Cr4Al3 (I4/mmm), Zn_Al (next to 8 Al and 6 Cr), site fraction 1/15 by PBEsol -> lattice parameter a 2.952 Å, c 20.15 Å, ⟨d⟩ from the doped site to its 14 NNs 2.763 Å, volume change per atom -0.122 %
BaAs3 (P21/c) by SevenNet-0 (machine-learned potential) -> enthalpy of formation -0.63 eV per atom
Ta4NiP (P4/mcc), (101) surface, 3.8 Å film by r2SCAN+rVV10 -> surface formation energy 2.77 J/m^2
V2Al3 (P4/m) by LDA -> density of electronic states g(E) within roughly 0.2 eV on either side of the Fermi level 0.720 states/eV per atom
Lu2Hf4C3N3 (P2/m) by SevenNet-l3i5 (machine-learned potential) -> bulk modulus 213 GPa
LiB6C (Amm2), V_B^{0} (site 2 of 5), 64-atom host supercell, chemical potentials taken from the elemental phases by rev-vdW-DF2 (remark: doubtful: it includes the strain energy of another functional's geometry) -> E_form 5.31 eV
Pd5Au2Cu (I4/mmm), Pt_Au, 12.5% Pt-doped by HSE06 -> density of electronic states g(E) within roughly 0.4 eV on either side of the Fermi level 0.669 states/eV per atom
Ba2RhAgN (P4/mmm) by HSE06 -> average volume per atom 25.4 A^3/atom
NaLiCO3 (P63/mmc) by r²SCAN -> electron effective mass m* 0.73 m0
InSnSb (11-20) surface (P63mc), 4.2 Å slab by PBEsol -> mean nearest-neighbor separation 2.900 Å, film thickness measured between the outermost atomic centers 2.648 Å, shortest nearest-neighbor distance 2.864 Å
HfWSi (Pnma), Sn_Si, site fraction 1/8 by LDA (remark: doubtful: it includes the strain energy of another functional's geometry) -> substitution energy E_sub 2.40 eV
TaW6Al (P4/mmm) by r2SCAN+SOC -> density of electronic states g(E) within roughly 0.4 eV on either side of the Fermi level 0.592 states/eV per atom
Zr2Ti3RuN6 (C2/m) by r²SCAN -> density of electronic states g(E) within roughly 0.4 eV on either side of the Fermi level 0.535 states/eV per atom
Ba2Zn3Ga4Sn (P-4m2), neutral Ga vacancy (site 1 of 3), 30-atom cell by SOGGA -> density of electronic states g(E) within roughly 0.4 eV on either side of the Fermi level 0.378 states/eV per atom
ScNi2Ag (P4/mmm), Lu_Sc, 25% Lu-doped by HSE06 (remark: doubtful: differences from other cells or methods may come from unequal k-meshes, smearings or other settings) -> density of electronic states g(E) within roughly 0.4 eV on either side of the Fermi level 0.293 states/eV per atom
Be12Au (I4/mmm), Cu_Au, site fraction 1/4 by r2SCAN-L (remark: doubtful: it includes the strain energy of another functional's geometry) -> substitution energy E_sub 0.04 eV
ZrNbCGe (11-20) surface (P-3m1), 6.5 Å slab by PBEsol -> calculated electronic band gap 0.00 eV
HfTiPd (Pnma) by HSE06 -> density of electronic states g(E) within roughly 0.4 eV on either side of the Fermi level 0.683 states/eV per atom
MgTa2O6 (P42/mnm), Se_O (site 2 of 2), site fraction 1/24 by PBEsol (remark: doubtful: the cell isn't fully relaxed) -> calculated maximum gap around the Fermi energy 2.323 eV, calculated energy gap between occupied and unoccupied states 2.323 eV [lab value: MgTa2O6 (P42/mnm): optical gap 4.28 eV (at an unstated temperature, from the absorption edge in transmission, on a single crystal)]
HfP2S6 (Fdd2), Te_P, site fraction 1/8 by PBEsol -> net μ_spin per cell 1 μB, maximum spin magnetic moment on a single atom 0.149 μB
NaFeP (P4/nmm), (101) surface, 16.4 Å film by optPBE-vdW -> density of electronic states g(E) within roughly 0.2 eV on either side of the Fermi level 0.500 states/eV per atom, spin polarization P close to the Fermi level -9.14 %, maximum spin magnetic moment on a single atom 1.550 μB
La2RuPd (Fm-3m), Pd_La^{0}, 32-atom host supercell, chemical potentials taken from the elemental phases by WC (remark: doubtful: it includes the strain energy of another functional's geometry) -> E_form 2.04 eV
BS2 (P21/c), Te_S (site 2 of 4), 6.25% Te-doped by PBEsol+D3 -> calculated maximum gap around the Fermi energy 2.038 eV, calculated energy gap between occupied and unoccupied states 2.038 eV
NbNi3, (001)-oriented slab, ca. 14 Å thick, outermost niobium exchanged for antimony by PBEsol -> mean nearest-neighbor separation 2.484 Å, vertical distance between the top and bottom atoms 12.15 Å, distance from a substituted site to the nearest host atom in the film 2.539 Å